Simulation summary

LDA predicts that orthorhombic Fe3Ni5 (Pmm2) (-0.5% (001) biaxial strain) has a density of states within about 0.2 eV of the Fermi energy of 1.025 states/eV per atom, a spin polarization near the Fermi level of -62.58 % and a maximum site-projected spin moment of 2.573 Bohr magnetons.
PBE predicts that In2F (P-3m1) has a density of states within about 0.2 eV of the Fermi energy of 0.312 states/eV per atom and a mean Fermi speed of 9.680 10⁵ m/s.
LDA predicts that AgCu2Sn (Pmm2) (remark: doubtful) has a density of states within about 0.2 eV of the Fermi energy of 0.276 states/eV per atom.
PBE gives δ-Al3Ni2 (P-3m1) a density of states within about 0.2 eV of the Fermi energy of 0.269 states/eV per atom.
optB86b-vdW predicts that LaPd2Si (R-3m) has a density of states within about 0.2 eV of the Fermi energy of 0.519 states/eV per atom and a mean Fermi speed of 5.712 10⁵ m/s.
BLYP predicts that Li3Ag (Fm-3m) (+2.4% biaxial strain in the (001) plane, other dimensions held) has a density of states within about 0.2 eV of the Fermi energy of 0.376 states/eV per atom, a mean Fermi speed of 7.627 10⁵ m/s, a strain-induced change in total energy of 3.038 meV atom⁻¹ and a mean in-plane stress (negative in compression) of 1.218 GPa.
PBEsol predicts that tetragonal Co2NiCu (I4/mmm) has a density of states within about 0.2 eV of the Fermi energy of 1.157 states/eV per atom, a mean Fermi speed of 2.656 10⁵ m/s, a spin polarization near the Fermi level of -72.14 % and a maximum site-projected spin moment of 1.630 Bohr magnetons.
vdW-DF-C09 predicts that rhombohedral CoCu (R-3m) has a density of states within about 0.2 eV of the Fermi energy of 1.032 states/eV per atom, a mean Fermi speed of 3.268 10⁵ m/s, a spin polarization near the Fermi level of -64.02 % and a maximum site-projected spin moment of 1.445 Bohr magnetons.
PBEsol predicts that La2Al3In (Pmm2) (-2% biaxial strain in the (001) plane) has a density of states within about 0.2 eV of the Fermi energy of 0.526 states/eV per atom, a strain-induced change in total energy of 8.598 meV atom⁻¹ and a mean in-plane stress (negative in compression) of -2.873 GPa.
PBE gives VTaCSi (R3m) a density of states within about 0.2 eV of the Fermi energy of 0.911 states/eV per atom and a mean Fermi speed of 3.443 10⁵ m/s.
LDA predicts that CoIr2 (P-3m1) (+3% biaxial strain in the (0001) plane) has a density of states within about 0.2 eV of the Fermi energy of 1.196 states/eV per atom, a mean Fermi speed of 4.331 10⁵ m/s, a spin polarization near the Fermi level of -17.16 % and a maximum site-projected spin moment of 1.372 Bohr magnetons.
PBEsol predicts that cubic Ba2NaRuO6 (Fm-3m) has a density of states within about 0.2 eV of the Fermi energy of 0.491 states/eV per atom, a spin polarization near the Fermi level of 18.36 % and a maximum site-projected spin moment of 0.135 Bohr magnetons.
PBE predicts that orthorhombic HfZrNbN3 (Imm2) (uniaxial [100] strain of +2%, laterally clamped) has a density of states within about 0.2 eV of the Fermi energy of 0.313 states/eV per atom, a strain-induced change in total energy of 6.600 meV atom⁻¹ and a uniaxial stress (tension positive) of 8.932 GPa.
rev-vdW-DF2 gives PtTe2 (P-3m1) a density of states within about 0.2 eV of the Fermi energy of 0.440 states/eV per atom, an isotropically averaged Drude plasma energy of 4.576 eV, a ħω_p,ab of 4.706 eV, an intraband plasma energy for polarisation parallel to the c axis of 4.305 eV, a ρ0λ averaged over transport directions of 16.82 10⁻¹⁶ Ω m² and a ρλ figure of merit for basal-plane transport of 16.49 10⁻¹⁶ Ω m². Experimentally, it has a plasma energy of 3.43 eV (in the basal plane, at 10 K, from infrared reflectivity, on a single crystal) and a plasma energy of 3.43 eV (in the basal plane, 10 K, Drude-Lorentz fit to infrared conductivity).
LDA predicts that orthorhombic TaSi (Cmmm) has a density of states within about 0.2 eV of the Fermi energy of 0.407 states/eV per atom and a mean Fermi speed of 8.363 10⁵ m/s.
revTPSS gives orthorhombic WB4 (Immm) (fixed CrB4 cell) a density of states within about 0.2 eV of the Fermi energy of 0.062 states/eV per atom.